DFT results

[r2SCAN] TlO4Cl (F-43m, cubic): computed minimum direct band gap = 5.091 eV
[PBE+D3(BJ)] VMoS2Se2 (P-6m2, hexagonal), constrained to the WMoS2Se2 lattice: computed E_g = 0.00 eV
[PET-MAD-S 1.6 (machine-learned potential)] ordered Ge0.5Sn2.5N4 (Pm, monoclinic) (remark: without LO-TO splitting): maximum zone-center phonon frequency (no LO-TO splitting) = 817 cm⁻¹
[PBEsol] wurtzite aluminum phosphide (P63mc, hexagonal): static relative permittivity = 10.7 [experiment: AlP (zincblende, F-43m): static permittivity 9.9]
[r2SCAN+rVV10] TiMoS4 (Pm), on the lattice of WMoS4: electronic density of states near the Fermi level (within about 0.2 eV) = 0.481 states/eV per atom
[PBE] cubic Laves phase MgCu2: electronic density of states near the Fermi level (within about 0.2 eV) = 0.409 states/eV per atom
[PBEsol] Ge2ZrTiO6 (Pmm2), at 12 GPa: longest Ti bond length in the first coordination shell = 1.719 Å, volume strain ε_V = -9.484 %
[SevenNet-l3i5 (machine-learned potential)] ScAlSe3 (P63/mmc, hexagonal) (remark: without LO-TO splitting): maximum zone-center phonon frequency (no LO-TO splitting) = 339 cm⁻¹
[HSE06] MoSSe, sheet: computed E_g = 2.24 eV
[PBE0@PBE] molybdenum ditelluride, free-standing 2D crystal: computed E_g = 2.36 eV
[PBEsol] In2MnSnTe4 (I-42m, tetragonal), (001) plane strained biaxially by +1.6%, remaining dimensions unchanged: max. atomic spin moment m_s = 4.057 μB, ΔE vs. the undeformed cell = 2.495 meV/atom, half-trace of the in-plane stress tensor (compression negative) = 0.890 GPa
[PBE+D3(BJ)] CdSn5O6 (Cm, monoclinic): atomic volume = 17.4 Å³/atom
[PET-OMat-S (machine-learned potential)] A15 V3As (Pm-3n), +1% biaxial strain in the (110) plane: min. optical phonon freq. at Γ (imag. as negative) = 143.5 cm⁻¹
[PBE] silver ferrite (Cmcm, orthorhombic): atomic volume = 12.7 Å³/atom [experiment: AgFeO2 (R-3m): volume 12.39 Å³/atom (diffraction)]
[RPBE] Pt2Si3 (P63/mmc), +1.6% biaxial strain in the (0001) plane: atomic volume = 16.8 Å³/atom
[PBE] cubic calcium ruthenium trioxide: atomic volume = 12.0 Å³/atom [experiment: CaRuO3 (Pnma): volume 11.29 Å³/atom (diffraction)]
[r2SCAN+rVV10] HfPtS4 (P2/m): atomic volume = 20.6 Å³/atom
[PW91] δ′-dititanium nitride (remark: doubtful: it includes the strain energy of another functional's geometry): formation enthalpy = -1.48 eV/atom [experiment: Ti2N (P42/mnm): formation enthalpy -397.4 kJ/mol (handbook value quoted as experimental)]
[PBEsol0] high-temperature clinoenstatite (magnesium metasilicate), ε_[001] = -1%, uniaxial: computed E_g = 6.92 eV [experiment: unstrained MgSiO3 (enstatite, Pbca): band gap 8.8 eV (300 K, normal-incidence specular reflectance)]
[rVV10] PbSiCTe (R3m, rhombohedral): atomic volume = 27.4 Å³/atom
[HSE06@PBE] H4MgCdO4, sheet: electron affinity = 1.35 eV
[PBE+D3(BJ)] CdI2-type platinum diselenide, ε_biax = -0.75% in the (0001) plane: electronic density of states near the Fermi level (within about 0.2 eV) = 0.239 states/eV per atom, ⟨v_F⟩ = 4.665 10⁵ m/s, ΔE vs. the undeformed cell = 1.347 meV/atom, half-trace of the in-plane stress tensor (compression negative) = -1.464 GPa
[PET-OMAD-S (machine-learned potential)] Hf3TiO8 (Immm), +2.25% biaxial strain in the (001) plane: atomic volume = 12.3 Å³/atom
[PBE] ordered Sc0.5Al0.5N (P4/mmm, tetragonal), ε_biax = -1.5% in the (100) plane (remark: without LO-TO splitting): maximum zone-center phonon frequency (no LO-TO splitting) = 649 cm⁻¹